DFT results

PBE0 run on rock-salt CaS (space group #225) finished: V/N = 23 Å³ per atom; vs experimental value: volume 23.03 Å³/atom (diffraction)
PBE run on triclinic NbI5 (space group #2) finished: V/N = 47 Å³ per atom; vs experimental value: volume 37.95 Å³/atom (diffraction)
PBE run on zinc-blende GaSb finished: V/N = 30 Å³ per atom
revPBE run on monoclinic KB3O5 (space group #14) finished: V/N = 13 Å³ per atom